Calculated properties

Formula	Space group	Case	Functional	Remark	Result	lab value
SnAu2Pd2	I4/mmm	-	r2SCAN	-	ρλ figure of merit for c-axis transport 17.42 10⁻¹⁶ Ω m²	-
Al6PAs5	P-4m2	-	r2SCAN+D3(BJ)-ATM	-	theoretical electronic band gap 1.71 eV	-
GdRhH6	R-3m	-	PBEsol	-	hole effective mass (harmonic mean over directions) 0.203 mₑ; VRH shear modulus G 50.03 GPa; Young's modulus E in the Hill approximation 124.3 GPa; stiffness matrix element C11 166.6 GPa; stiffness matrix element C12 44.76 GPa; stiffness matrix element C13 46.53 GPa	-
NbYO4	P2/c	P = 5 GPa	r2SCAN	without LO-TO splitting	top zone-centre optical mode 818 cm⁻¹	NbYO4 (M fergusonite (monoclinic), C2/c) at ambient pressure: highest zone-centre phonon = 815 cm⁻¹ (powder, Raman-active modes only, Raman spectroscopy)
Al2AsBi	R3m	-	PBEsol	-	frequency of the lowest Γ-point optical mode (negative values denote imaginary frequencies) 28.05 cm⁻¹; isotropic average of the lattice thermal conductivity tensor at room temperature 9.594 W m-1 K-1; 300 K lattice thermal conductivity (LTC) transverse to the c axis 11.88 W m-1 K-1; direction-averaged lattice contribution to the thermal conductivity at room temperature with every element isotopically pure 9.594 W m-1 K-1	-
SnNiF6	R-3	P = 5 GPa	PBEsol+U	-	volume per atom 11.5 A^3/atom	SnNiF6 (R-3) at ambient pressure: volume = 13.18 Å³/atom (diffraction)
Cu4Zr2Se3S3	Cm	-3% biaxial strain in the (001) plane	HSE06	-	theoretical electronic band gap 1.02 eV	-
Ru2TaZr	P4/mmm	-	rev-vdW-DF2	-	density of states N(E) averaged over approximately E_F ± 0.2 eV 0.854 states/eV per atom; ⟨v_F⟩ 3.286 10⁵ m/s	-
ReCaF6	R-3	(11-20) plane strained biaxially by -2%	PET-OMat-S (machine-learned potential)	-	volume per atom 17.9 A^3/atom	-
In2S2Se	I4_1md	-	PET-OMAD-S (machine-learned potential)	-	bulk modulus B_0 19 GPa	-
Cu2GeSe3	P31m	-	HSE06	-	density of states N(E) averaged over approximately E_F ± 0.4 eV 0.273 states/eV per atom	-
Zr6CN5	P4/mmm	-	SevenNet-l3i5 (machine-learned potential)	-	VRH shear modulus G 124.8 GPa; Young's modulus E in the Hill approximation 319.5 GPa; stiffness matrix element C11 404.0 GPa; stiffness matrix element C12 197.4 GPa; stiffness matrix element C13 131.7 GPa; stiffness matrix element C33 446.8 GPa	-
PtZrSSe3	Pm	-	GFN1-xTB (tight binding)	doubtful: it relaxed to a cell whose proportions differ from the given one's by over 8%	frequency of the lowest Γ-point optical mode (negative values denote imaginary frequencies) 43.50 cm⁻¹	-
wurtzite BeS	P6_3mc	(0001) plane strained biaxially by -1%	r2SCAN	without LO-TO splitting	top zone-centre optical mode 613 cm⁻¹	-
HfTeSe	C2/m	at 6 GPa	rVV10	-	volume per atom 25.2 A^3/atom	-
PbSrCs2Cl6	Fm-3m	using the Cs2SrCdCl6 cell parameters	LDA	-	theoretical electronic band gap 3.68 eV	-
gamma-TiCu	P4/nmm	+4.5% shear strain between [100] and [001]	HISS	-	density of states N(E) averaged over approximately E_F ± 0.2 eV 0.386 states/eV per atom; ⟨v_F⟩ 5.078 10⁵ m/s; elastic strain energy 7.222 meV atom⁻¹; shear stress 4.009 GPa	-
SrNa4P2	R-3m	-	r2SCAN	-	hole effective mass (harmonic mean over directions) 0.712 mₑ	-
HfTiWCu	Imm2	-	r2SCAN+rVV10+SOC	-	density of states N(E) averaged over approximately E_F ± 0.4 eV 0.719 states/eV per atom	-
ZnAu2Sc	Fm-3m	-	optB88-vdW	-	volume per atom 17.8 A^3/atom	-
Sn2GeSi	C2	+2.4% uniaxial strain along [100], other dimensions held	PBEsol	-	theoretical electronic band gap 0.00 eV	-
CdAuNi2	P4/mmm	-	r2SCAN	without LO-TO splitting	top zone-centre optical mode 224 cm⁻¹	-
CuNiTe	F-43m	(001) plane strained biaxially by -2%	HISS+SOC	-	theoretical electronic band gap 0.00 eV	-
ordered In0.25Ga0.75As	Pm	using the InGa3P4 cell parameters	HSE06	-	average distance from each atom to its closest neighbor 2.387 Å; mean distance d_avg of the 4 nearest atoms from the As site 2.416 Å	-